1. InGaS2 (R3m, no. 160), uniaxial strain ε = -1% along [0001]: LDA volume 23 Å³ per atom
2. strontium stannate (Cmcm, no. 63), uniaxial strain ε = -0.8% along [100]: HSE06 calculated band gap 4.2 eV [experiment: unstrained SrSnO3 (Pnma): band gap 4.16 eV]
3. VNbW2C2 (Pm, no. 6): r2SCAN resistivity at 300 K 14 μΩ cm
4. Ca2MgSe3 (P-3m1): evGW0@r2SCAN calculated band gap 4.1 eV
5. Ti3TaNi2 (Fmm2, no. 42): SevenNet-0 (machine-learned potential) (remark: without LO-TO splitting) top optical phonon 290 cm⁻¹
6. NiPtAl2 (P4/mmm), +1.6% uniaxial strain along [001]: rVV10 lowest optical phonon at the zone centre (negative if imaginary) 89.57 cm⁻¹
7. Ta3Mo2 (I4/mmm, no. 139): r2SCAN calculated band gap 0.0 eV
8. BeCd3Se4 (I-42m, no. 121): mBJ hole mass (harmonic mean over directions) 0.439 m_e
9. CsCl3 (R-3m, no. 166): HSE06 calculated band gap 4.1 eV
10. HfAsN (P4/nmm): HSE06 lowest optical phonon at the zone centre (negative if imaginary) -270.3 cm⁻¹
11. Nb2VMn3 (P4/mmm, no. 123): r2SCAN (remark: without LO-TO splitting) top optical phonon 344 cm⁻¹
12. sodium yttrium oxide (P6_3/mmc, no. 194), uniaxial strain ε = +2% along [11-20]: LDA volume 14 Å³ per atom [experiment: unstrained NaYO2 (C2/c): volume 13.62 Å³/atom (diffraction)]
13. Pb2SeTe (R-3m, no. 166), +1.5% (0001) biaxial strain: HSE06 calculated band gap 0.9 eV [experiment: unstrained PbSe0.5Te0.5 (alloy, Fm-3m): band gap 0.3 eV (300 K, optical gap)]
14. Ti4N (Cmmm, no. 65): PET-OMat-S (machine-learned potential) energy of formation -0.8 eV per atom
15. RbYS2 (P6_3/mmc, no. 194): r2SCAN (remark: without LO-TO splitting) top optical phonon 313 cm⁻¹
16. Rb2MnSnS4 (I-42m, no. 121): AM05 largest spin moment on one atom 4.256 μB
17. MgSe2 (R-3m, no. 166): PET-OMat-S (machine-learned potential) volume 25 Å³ per atom
18. SrMg2InSn (I4mm, no. 107), +5.4% shear deformation between [110] and [001]: r2SCAN (remark: without LO-TO splitting) top optical phonon 237 cm⁻¹
19. MnRhPtSn (F-43m, no. 216): r2SCAN-L volume 16 Å³ per atom
20. HfSiC2 (P63mc), at 5 GPa: TASK calculated band gap 1.7 eV
21. Tl3TaS4 (I-43m, no. 217): PBEsol volume 27 Å³ per atom [experiment: volume 28.20 Å³/atom (diffraction)]
22. Ti2MoGe2Si4 (C222): PBEsol volume 14 Å³ per atom
23. PtTe5 (P2/m), +2.25% shear strain between [010] and [100]: r2SCAN (remark: without LO-TO splitting) top optical phonon 161 cm⁻¹
24. Na3Au3H4F2 (Cm, no. 8): vdW-DF2 volume 17 Å³ per atom